optB88-vdW gives spinel CdFe₂O₄ (remark: in its own antiferromagnetic order) a magnetic moment of 0.0 Bohr magnetons per atom.
PBE0 gives cubic Laves phase ZrCo₂ a cell volume per atom of 15 Å^3/atom. Experiment gives it a volume of 13.89 Å³/atom (diffraction).
LDA gives rock-salt AgF a cell volume per atom of 14 Å^3/atom. Measurements on AgF (Fm-3m) find a volume of 14.89 Å³/atom (diffraction).
LDA predicts that Na₂Ti₂Sb₂O [I4/mmm, No. 139] has a unit-cell parameter a of 4.043 Å and a lattice parameter c of 16.388 Å. In the lab, it shows a = 4.144, c = 16.561 Å.
G0W0@HSE06 predicts that wurtzite AlN (geometry: r2SCAN) has a computed energy gap of 6.7 eV. Experiment gives it a band gap of 6.23 eV (wurtzite, direct).
optB86b-vdW predicts that NbI₅ [P1̄, No. 2] has a cell volume per atom of 38 Å^3/atom. Measurements on NbI5 (P-1) find a volume of 37.95 Å³/atom (diffraction).
PBE+D3 predicts that tetragonal spinel LiZnNbO₄ has an electronic part of the relative permittivity (εel) of 4.55.
G0W0@r²SCAN gives tetragonal KN3 [I4/mcm] (on the r2SCAN structure) a computed energy gap of 7.8 eV.
PBEsol gives zinc-blende BeS [F-43m] a cell volume per atom of 14 Å^3/atom.
PBEsol gives Ta₅Ge₃ [I4/mcm, No. 140] a formation energy of -0.4 eV/atom.
LDA predicts that Sr3Cr2O8 [R-3m] has a computed energy gap of 0.0 eV.
rVV10, Reuss's bound, as under hydrostatic pressure predicts that calcite CaCO₃ [R3̄c, No. 167] has a bulk modulus B of 79 GPa. In the lab, it shows a bulk modulus of 71 GPa (calcite).
RPBE predicts that perovskite BaZrS₃ [Pnma, No. 62] has a formation energy of -1.8 eV/atom.
rev-vdW-DF2 predicts that fluorite UO₂ has a bulk modulus B of 211 GPa. Experiment gives it a bulk modulus of 204 GPa (fluorite, ceramic, 300 K, corrected to full density, sound speeds).
AM05 predicts that fcc Rh has a bulk modulus B of 299 GPa. In the lab, it shows a bulk modulus of 274.68 GPa.
optB86b-vdW predicts that orthorhombic Mo₂C has a cell volume per atom of 12 Å^3/atom.
r²SCAN+D4 predicts that Co₃O₄ [Fd3̄m, No. 227] has a bulk modulus B of 233 GPa. In the lab, Co3O4 (Fd-3m) shows a bulk modulus of 190.5 GPa (polycrystal, 295 K, resonant ultrasound spectroscopy).
SCAN predicts that AlB2-type MgB₂ has a cell volume per atom of 9 Å^3/atom. As measured, MgB2 (P6/mmm) has a volume of 9.68 Å³/atom (diffraction).
optB88-vdW predicts that kyawthuite (BiSbO4) [C2/c] has a cell volume per atom of 13 Å^3/atom. When it is measured, the volume is 12.86 Å³/atom (293 K, diffraction).
r²SCANh gives MgB₄ [Pnma, No. 62] a cell volume per atom of 9 Å^3/atom. Measurements on MgB4 (Pnma) find a volume of 9.04 Å³/atom (diffraction).
B3LYP predicts that pyrite FeS₂ has a ΘD of 677 K. In the lab, it shows a Debye temperature of 645 K (calorimetric, from T^3 region of heat capacity).
PET-OMAD, Reuss's bound at 300 K, on a structure that the potential relaxed and DFT didn't gives magnesite (MgCO₃) [R3̄c, No. 167] a bulk modulus B of 98 GPa. Measurements on it find a bulk modulus of 111 GPa (magnesite, single crystal, K0' = 4, high-pressure X-ray diffraction).
r²SCANh gives Td-WTe₂ a magnetic moment of 0.0 Bohr magnetons per atom.
QSGW predicts that α-Bi₂O₃ [P2₁/c, No. 14] (geometry: r2SCAN) has a computed smallest valence-to-conduction band separation at the same k-point of 4.59 eV. Experiment gives Bi2O3 (β, tetragonal, P-421c) a band gap of 2.58 eV.
PBE0 gives Sc₅Ga₃ [P6₃/mcm, No. 193] a cell volume per atom of 21 Å^3/atom.
RPBE predicts that YNiSi₃ [Cmmm, No. 65] has a formation energy of -0.7 eV/atom.
BEEF-vdW predicts that CrB-type ScSi [Cmcm] has a unit-cell parameter a of 3.984 Å, a cell length b of 9.879 Å and a lattice parameter c of 3.658 Å. Experimentally, ScSi (Cmcm) has a = 3.988, b = 9.882, c = 3.659 Å (powder, experimental cell quoted from ICSD 42946, on the paper's own axes).
rVV10 predicts that monazite LaPO₄ has a unit-cell parameter a of 6.580 Å, a cell length b of 7.135 Å, a lattice parameter c of 8.364 Å and a lattice angle β of 126.66 degrees. Measurements on LaPO4 (P21/c) find a = 6.839, b = 7.075, c = 6.508 Å (monazite, P21/n setting, powder XRD, on the paper's own axes).
PBE0 gives cubic perovskite BaSnO₃ (geometry: r2SCAN) a computed energy gap of 3.2 eV. Experiment gives it a band gap of 3.1 eV (perovskite).
r²SCAN0 gives CuAl2-type Mn₂B a magnetic moment of 2.5 Bohr magnetons per atom.
PBEsol gives Na₂ZnGe₂S₆ [Cc, No. 9] a cell volume per atom of 23 Å^3/atom. Experimentally, it has a volume of 22.68 Å³/atom (293 K, diffraction).
HSEsol predicts that Nb₃Au [Pm3̄n, No. 223] has a local spin moment on Nb of 0.25 μB.